formula	space group	system	theory	result	observed
SnRuMn₂	#216	ferromagnetic alignment	DFT-PBEsol	lattice constant a 6.167 Å; density 9.335 g/cm³; mean distance to the nearest neighbour 2.670 Å	-
VNb₃As₄Te₄	#5	-	DFT-r2SCAN	lattice constant a 6.554 Å; lattice constant b 12.85 Å; lattice constant c 6.556 Å; density 7.417 g/cm³; mean distance to the nearest neighbour 2.708 Å; β of the conventional cell 112.4 °	-
Ga₂HgCoSr	#123	-	DFT-r2SCAN	lattice constant a 4.590 Å; lattice constant c 5.075 Å; density 7.556 g/cm³; mean distance to the nearest neighbour 2.534 Å	-
Al₅GaAs₆	#25	+2.4% equibiaxial strain in (001)	DFT-PBEsol	lattice constant a 4.116 Å; lattice constant b 12.35 Å; lattice constant c 5.528 Å; density 3.867 g/cm³; mean distance to the nearest neighbour 2.478 Å; shortest distance from Al to its first shell of neighbours 2.476 Å	-
Ga₄NP₃	#156	external pressure of 12 GPa	DFT-r2SCAN	lattice constant a 3.567 Å; lattice constant c 11.82 Å; density 4.921 g/cm³; mean distance to the nearest neighbour 2.140 Å; shortest distance from Ga to its first shell of neighbours 1.923 Å; longest distance from Ga to its first shell of neighbours 2.284 Å	-
MnB₄	#58	+1.5% [100] uniaxial strain	DFT-r2SCAN	lattice constant a 4.664 Å; lattice constant b 5.327 Å; lattice constant c 2.928 Å; density 4.482 g/cm³; mean distance to the nearest neighbour 1.770 Å; shortest distance from B to its first shell of neighbours 1.710 Å	unstrained MnB4 (monoclinic): density = 4.45 g/cm³ (theoretical density from lattice)
Co₇Nb₂	#12	+1.6% equibiaxial strain in (100)	DFT-PBEsol	lattice constant a 4.446 Å; lattice constant b 8.087 Å; lattice constant c 6.169 Å; density 9.467 g/cm³; mean distance to the nearest neighbour 2.344 Å; shortest distance from Co to its first shell of neighbours 2.223 Å	Co7Nb2 (C2/m): a = 4.587, b = 8.151, c = 6.222 Å (synchrotron powder X-ray diffraction, on the paper's own axes)
Na2PdS2	Cmc21	-	DFT-PBEsol	lattice constant a 3.536 Å; lattice constant b 10.32 Å; lattice constant c 10.81 Å; density 3.645 g/cm³; mean distance to the nearest neighbour 2.551 Å	-
Pd2AgSb	P4/mmm	-	DFT-r2SCAN	lattice constant a 4.631 Å; lattice constant c 3.220 Å; density 10.64 g/cm³; mean distance to the nearest neighbour 2.820 Å	-
FeZr₂Hf₄As₂	#38	-	DFT-r2SCAN	lattice constant a 3.499 Å; lattice constant b 12.95 Å; lattice constant c 7.493 Å; density 10.78 g/cm³; mean distance to the nearest neighbour 2.719 Å	-
AlZnBa₂	#44	-	DFT-r2SCAN	lattice constant a 4.065 Å; lattice constant b 5.781 Å; lattice constant c 11.12 Å; density 4.665 g/cm³; mean distance to the nearest neighbour 3.045 Å	-
Sc₂STe₂	#166	-1.6% equibiaxial strain in (0001)	r2SCAN+rVV10	lattice constant a 3.864 Å; lattice constant c 29.62 Å; density 4.906 g/cm³; mean distance to the nearest neighbour 2.768 Å; shortest distance from S to its first shell of neighbours 2.742 Å; longest distance from S to its first shell of neighbours 2.742 Å	-
PtCoBa₂N	#123	external pressure of 4 GPa	DFT-PBEsol	lattice constant a 5.485 Å; lattice constant c 3.449 Å; density 8.684 g/cm³; mean distance to the nearest neighbour 2.435 Å; shortest distance from Co to its first shell of neighbours 1.724 Å; longest distance from Co to its first shell of neighbours 1.724 Å	-
Hf3SSe3Te2	Cm	+0.8% biaxial strain in the (100) plane	r2SCAN+D3(BJ)	lattice constant a 14.19 Å; lattice constant b 3.836 Å; lattice constant c 9.388 Å; density 7.252 g/cm³; mean distance to the nearest neighbour 2.662 Å; shortest distance from S to its first shell of neighbours 2.516 Å	-
Bi-IV	-	+4.5% [001] uniaxial strain	DFT-PBEsol	lattice constant a 11.09 Å; lattice constant b 6.598 Å; lattice constant c 6.829 Å; density 11.12 g/cm³; mean distance to the nearest neighbour 3.309 Å; shortest distance from Bi to its first shell of neighbours 3.247 Å	Bi (Cmce): a = 4.53, c = 4.87 Å (film, 1 layer, 295 K, STM, on the paper's own axes); unstrained Bi (A7, R-3m): density = 9.8 g/cm³ (293 K)
ordered Al₀.₈In₀.₂P₀.₄Sb₀.₆	#44	+0.75% [001] uniaxial strain	DFT-HSE06	lattice constant a 4.188 Å; lattice constant b 21.06 Å; lattice constant c 6.015 Å; density 4.068 g/cm³; mean distance to the nearest neighbour 2.491 Å; shortest distance from Al to its first shell of neighbours 2.375 Å	-
Cu3Sn	P63/mmc	+1.2% biaxial strain in the (11-20) plane	DFT-r2SCAN	lattice constant a 5.571 Å; lattice constant c 4.293 Å; density 9.033 g/cm³; mean distance to the nearest neighbour 2.610 Å; shortest distance from Cu to its first shell of neighbours 2.566 Å; longest distance from Cu to its first shell of neighbours 2.993 Å	unstrained Cu3Sn (orthorhombic Cu3Ti type, Pmmn): density = 8.9 g/cm³
RuMoTa₄C₂N₄	#8	+0.5% equibiaxial strain in (001)	DFT-r2SCAN	lattice constant a 10.28 Å; lattice constant b 5.842 Å; lattice constant c 5.371 Å; density 11.93 g/cm³; mean distance to the nearest neighbour 2.046 Å; shortest distance from Ru to its first shell of neighbours 2.040 Å	-
Fe₂PdTe₄	#12	ferromagnetic alignment	DFT-PBEsol	lattice constant a 13.03 Å; lattice constant b 3.880 Å; lattice constant c 6.484 Å; density 8.408 g/cm³; mean distance to the nearest neighbour 2.576 Å	-
LaAg5	F-43m	-	DFT-r2SCAN	lattice constant a 7.890 Å; density 9.170 g/cm³; mean distance to the nearest neighbour 2.935 Å	-
BiMg₂KRbSb	#5	-	DFT-PBEsol	lattice constant a 9.712 Å; lattice constant b 16.86 Å; lattice constant c 6.880 Å; density 4.193 g/cm³; mean distance to the nearest neighbour 3.175 Å	-
SrScAgSSe2	Cmcm	-	DFT-r2SCAN	lattice constant a 4.055 Å; lattice constant b 13.47 Å; lattice constant c 10.16 Å; density 5.153 g/cm³; mean distance to the nearest neighbour 2.646 Å	-
PtTeSe	P-3m1	-	r2SCAN+rVV10	lattice constant a 3.901 Å; lattice constant c 21.00 Å; density 9.641 g/cm³; mean distance to the nearest neighbour 2.610 Å	-
hexagonal La₂O₃	-	-	DFT-HSE06	lattice constant a 3.917 Å; lattice constant c 6.137 Å; density 6.634 g/cm³; mean distance to the nearest neighbour 2.429 Å; shortest distance from La to its first shell of neighbours 2.355 Å; longest distance from La to its first shell of neighbours 2.724 Å	a = 3.94, c = 6.14 Å (D5_2 type), density = 6.51 g/cm³ (theoretical full density)
W₃TaSe₈	#25	-	r2SCAN+D3(BJ)	lattice constant a 3.339 Å; lattice constant b 12.96 Å; lattice constant c 5.786 Å; density 9.047 g/cm³; mean distance to the nearest neighbour 2.539 Å; shortest distance from W to its first shell of neighbours 2.531 Å	-
M'-TaLuO₄	-	-	DFT-r2SCAN	lattice constant a 5.068 Å; lattice constant b 5.423 Å; lattice constant c 5.251 Å; density 9.719 g/cm³; mean distance to the nearest neighbour 1.972 Å; β of the conventional cell 96.13 °	a = 5.237, b = 5.424, c = 5.058 Å (M'-type fergusonite, P2/a, ceramic, P2/a setting, powder XRD, on the paper's own axes); TaLuO4 (phase not stated): density = 9.75 g/cm³
SnCs₂Cl₂At₂	#139	external pressure of 1 GPa	DFT-HSE06	lattice constant a 5.576 Å; lattice constant c 19.01 Å; density 4.919 g/cm³; mean distance to the nearest neighbour 3.171 Å; shortest distance from Cs to its first shell of neighbours 3.694 Å; longest distance from Cs to its first shell of neighbours 4.023 Å	-
Ni₅PtFeMn	#38	+3% [100] uniaxial strain	DFT-PBEsol	lattice constant a 3.668 Å; lattice constant b 7.089 Å; lattice constant c 7.088 Å; density 10.80 g/cm³; mean distance to the nearest neighbour 2.456 Å; shortest distance from Pt to its first shell of neighbours 2.493 Å	-
ordered Pd₅AuSe₀.₅S₀.₅	#139	+2% [001] uniaxial strain	DFT-r2SCAN	lattice constant a 5.600 Å; lattice constant c 14.33 Å; density 11.60 g/cm³; mean distance to the nearest neighbour 2.564 Å; shortest distance from Se to its first shell of neighbours 2.512 Å; longest distance from Se to its first shell of neighbours 2.512 Å	-
SnNb₃C	#63	+2% equibiaxial strain in (100)	DFT-r2SCAN	lattice constant a 3.223 Å; lattice constant b 11.67 Å; lattice constant c 8.795 Å; density 8.223 g/cm³; mean distance to the nearest neighbour 2.333 Å; shortest distance from Nb to its first shell of neighbours 2.177 Å	-
Ba4CuAgAu2O8	I4/mmm	at 10 GPa	DFT-r2SCAN	lattice constant a 5.390 Å; lattice constant c 17.43 Å; density 8.148 g/cm³; mean distance to the nearest neighbour 2.111 Å; shortest distance from Au to its first shell of neighbours 1.959 Å; longest distance from Au to its first shell of neighbours 1.962 Å	-
SnAg₂SrS₃Se	#1	-0.75% [010] uniaxial strain	DFT-HSE06	lattice constant a 6.389 Å; lattice constant b 6.367 Å; lattice constant c 6.414 Å; density 4.940 g/cm³; mean distance to the nearest neighbour 2.526 Å; shortest distance from Sr to its first shell of neighbours 3.165 Å	-